Computed values

Compound, Space group, Case, expt., Method, Remark, Highest phonon wavenumber at q = 0 (without LO–TO splitting) [cm⁻¹]
PtGe (platinum germanide), #216, -, -, revTPSS, without LO-TO splitting, 234
NbSi3C4, P-4m2, -, -, GFN1-xTB (tight binding), without LO-TO splitting, 755
As2 I2 Nb1 Sb1, #44, -, -, PET-OMAD-S (machine-learned potential), without LO-TO splitting, 258
VS₂ (vanadium sulfide), -, two-dimensional crystal, -, revPBE, without LO-TO splitting, 417
BiI3, -, sheet, -, r2SCAN, without LO-TO splitting, 148
half-Heusler TiNiSi, -, -, -, PBE, without LO-TO splitting, 329
Ge1 O8 Si3, #71, ε_biax = +3% in the (010) plane, -, PET-OMat-S (machine-learned potential), without LO-TO splitting, 828
Ba₂ZnMoO₆ (barium zinc molybdenum oxide), #225, P = 8 GPa, "Ba2ZnMoO6 (Fm-3m) at ambient pressure: highest zone-centre phonon 785 cm⁻¹ (powder, Raman)", PBEsol, without LO-TO splitting, 822
B1 In2 Sb3, #119, -, -, PET-OMat-S (machine-learned potential), without LO-TO splitting, 439
Pd-Ag-Sn compound Pd₃AgSn, #160, -, -, PET-OMat-S (machine-learned potential), without LO-TO splitting, 192
MgZn₃S₄ (magnesium zinc sulfide), #156, -, -, PBE, doubtful; without LO-TO splitting, 380
TiW, Cmmm, "-3% biaxial strain in the (001) plane, other dimensions held", -, PBEsol, without LO-TO splitting, 273
trigonal Se, -, ε_biax = -1.6% in the (0001) plane, "unstrained Se (chain-structured selenium, P3121): highest zone-centre phonon 236 cm⁻¹ (powder, Raman spectroscopy)", PBEsol+D3, without LO-TO splitting, 198
half-Heusler NbFeSb, -, -, -, LDA, without LO-TO splitting, 277
Nb-Mo compound NbMo, #221, -, -, PBE, without LO-TO splitting, 249
MgCdZn₂O₄ (magnesium cadmium zinc oxide), #156, -, -, PBEsol, without LO-TO splitting, 598
B1 P1, #186, P = 10 GPa, "B1 P1 (zinc blende, F-43m) at ambient pressure: highest zone-centre phonon 794 cm⁻¹ (300 K, Raman scattering)", LDA, without LO-TO splitting, 857
Cd1 S1 Te2 Zn2, #8, -, -, LDA, without LO-TO splitting, 310
Sn2GeSi, P-4m2, -, -, LDA, "doubtful: the k-mesh, or the interpolation on it, may be too coarse; without LO-TO splitting", 329
GaAl2AsSb2, P3m1, -2.25% biaxial strain in the (0001) plane, -, LDA, without LO-TO splitting, 368
In₃AlO₆ (indium aluminum oxide), #146, -, -, MACE-MPA-0+D3(BJ) (machine-learned potential), without LO-TO splitting, 626
KSrH3, Pm-3m, -, -, PBEsol, without LO-TO splitting, 1279
InS, C2/m, +2% biaxial strain in the (010) plane, "unstrained InS (Pnnm): highest zone-centre phonon 317.6 cm⁻¹ (single crystal, 300 K, Raman scattering)", PBE+D3(BJ), without LO-TO splitting, 278
CdHgSe₂ (cadmium mercury selenide), #156, ε_biax = -4.5% in the (112̄0) plane, -, PBEsol, without LO-TO splitting, 194